Calculated properties

1. Ba2CuO3 (space group Immm), -0.75% biaxial strain in the (001) plane: r²SCAN DOS within ~0.2 eV of E$_F$ 0.115 states/eV per atom, strain energy 0.937 meV per atom, average in-plane normal stress (+ tensile, − compressive) -1.203 GPa
2. Sn2Pb2CGe3 (space group Pmm2): MS2 DOS within ~0.2 eV of E$_F$ 0.184 states/eV per atom
3. SiCN$_2$ (space group Pmn2$_1$), +3% (001) biaxial strain: r²SCAN maximum first-shell C–neighbour separation r$_{max}$ 1.597 Å, lattice strain perpendicular to the (001) planes -2.577 %
4. ordered Sn$_{0.5}$Ge$_{0.5}$O$_2$ (space group Pmmm): HISS computed E$_g$ (direct) 4.292 eV
5. HfGaAl$_2$ (space group Fmmm): MS-PBEl average volume per atom 17.1 Å³/atom
6. Ba$_2$CaSe$_3$ (space group P-3m1), same cell size and shape as Ba$_2$CaTe$_3$: AM05 computed E$_g$ (direct) 2.178 eV
7. Ca2InSbO6 (space group C2/m), -0.8% biaxial strain in the (100) plane: RS-DDH computed E$_g$ (direct) 4.913 eV [experiment: unstrained Ca2InSbO6 (P21/c): band gap = 4.5 eV (powder, diffuse reflectance)]
8. TaRuN2 (space group Pmma): MACE-MPA-0 (machine-learned potential) bulk modulus B 306 GPa
9. B$_2$Al$_4$N$_3$As$_3$ (space group P3m1): r²SCAN computed E$_g$ 0.00 eV
10. ordered Na$_{1.5}$Li$_{0.5}$Se (space group P-4m2): PBEsol average volume per atom 24.0 Å³/atom
11. Ti$_2$VMo$_2$ (space group R-3m): PET-MAD-S 1.6 (machine-learned potential) (remark: without LO-TO splitting) highest optical phonon frequency at Γ 240 cm⁻¹
12. Ti$_4$Se$_5$ (space group I4/m): HISS DOS within ~0.2 eV of E$_F$ 0.243 states/eV per atom
13. GaAl2N3 (space group I4/mmm), at 10 GPa: PBEsol lowest optical-branch frequency at the BZ center (negative for an imaginary mode) 210.8 cm⁻¹, lattice thermal conductivity (κ$_{xx}$ + κ$_{yy}$ + κ$_{zz}$)/3 at room temperature 38.55 W/(m K), 300 K lattice thermal conductivity (LTC) transverse to the c axis 43.32 W/(m K), Tr(κ$_L$)/3 at room temperature with zero isotopic mass variance 38.90 W/(m K)
14. chalcopyrite AgAlSe$_2$, uniaxially strained by +1% along [100]: r²SCAN average volume per atom 24.7 Å³/atom [experiment: unstrained AgAlSe2 (I-42d): volume = 23.83 Å³/atom (diffraction)]
15. Ti4IrZn3 (space group P4/mmm): rev-vdW-DF2 (remark: doubtful: it includes the strain energy of another functional's geometry) formation energy -0.36 eV/atom
16. IrPtAl$_2$ (space group Pmmm): mBEEF formation energy -1.11 eV/atom
17. RuLiO$_3$ (space group Pmmm): BEEF-vdW DOS within ~0.2 eV of E$_F$ 0.730 states/eV per atom
18. La$_2$Au$_4$ZnCd$_3$ (space group C222): WC (remark: doubtful: it includes the strain energy of another functional's geometry) mixing energy relative to LaAu$_2$Zn$_2$ and LaAu$_2$Cd$_2$ in the I4/mmm structure 5.530 meV per atom
19. CoNiP (space group P4/nmm): HSE06 average volume per atom 10.8 Å³/atom
20. CaRuGa$_2$ (space group P4/mmm): PBEsol formation energy -0.38 eV/atom
21. Sc$_2$YAl$_2$N$_5$ (space group R3m): PBEsol average volume per atom 10.6 Å³/atom
22. Cu$_2$InGaSe$_4$ (space group I-4): HSE06 computed E$_g$ 2.21 eV
23. LaYAgZn (space group F-43m): HSE06 computed E$_g$ 0.00 eV
24. Ba$_3$Au$_2$Zn$_2$As$_4$ (space group P-3m1), uniaxially strained by +3% along [1-100]: r²SCAN (remark: without LO-TO splitting) highest optical phonon frequency at Γ 204 cm⁻¹